DFT results

shcherbinaite (vanadium pentoxide); DFT-PBEsol; volume 12.7 Å³ per atom; vs experimental value: volume 12.91 Å³/atom (diffraction)
PbCl2-type barium bromide; rev-vdW-DF2; lattice constant a 8.230 angstrom; unit-cell parameter b 4.931 angstrom; unit-cell parameter c 9.925 angstrom; vs experimental value: a = 8.276, b = 4.956, c = 9.919 Å (diffraction, on the paper's own axes)
NaCaB5O6(OH)6·5H2O in P-1; PBE, Reuss's bound, as under hydrostatic pressure; compression modulus 29 GPa
Mn$_3$S$_{12}$Sb$_4$Sm$_2$ in C2/m; optB88-vdW (remark: 4f moments left out); spin moment of manganese 4.06 μ_B
nickel monoboride (NiB) in Cmcm; DFT-PBE; volume 8.1 Å³ per atom; vs experimental value: volume 8.02 Å³/atom (diffraction)
C$_2$CeNi in Amm2; RPBE; spin moment of cerium 0.52 μ_B; vs experimental value: ordered moment 0.25 μB (orthorhombic C2CeNi type, for Ce, neutron diffraction)
tetragonal TlInTe2 in I4/mcm; AM05; lattice constant a 8.497 angstrom; unit-cell parameter c 7.167 angstrom; vs experimental value: a = 8.48, c = 7.189 Å (tetragonal TlSe-type (B37), powder, X-ray diffraction)
Ba$_3$P$_4$S$_{16}$Tb$_2$ in Pbcn; HSE06+D3; lattice constant a 18.834 angstrom; unit-cell parameter b 10.128 angstrom; unit-cell parameter c 12.460 angstrom; vs experimental value: a = 19.113, b = 10.261, c = 12.616 Å (293 K, diffraction, on the paper's own axes)
tetragonal BiOI in P4/nmm, on the r2SCAN+rVV10 structure; evGW0; calculated E$_g$^dir 3.18 eV; vs experimental value: smallest direct gap 1.94 eV (298 K, optical absorption)
CeCo3B2 in P6/mmm; BLYP; lattice constant a 5.119 angstrom; unit-cell parameter c 3.059 angstrom; vs experimental value: a = 5.061, c = 3.038 Å (diffraction)
alpha-lithium orthoborate; r2SCAN+D4; volume 8.5 Å³ per atom; vs experimental value: volume 8.74 Å³/atom (diffraction)
disodium octaborate (Na$_2$B$_8$O$_{13}$) in P2$_1$/c; HSEsol; volume 10.5 Å³ per atom; vs experimental value: volume 10.60 Å³/atom (diffraction)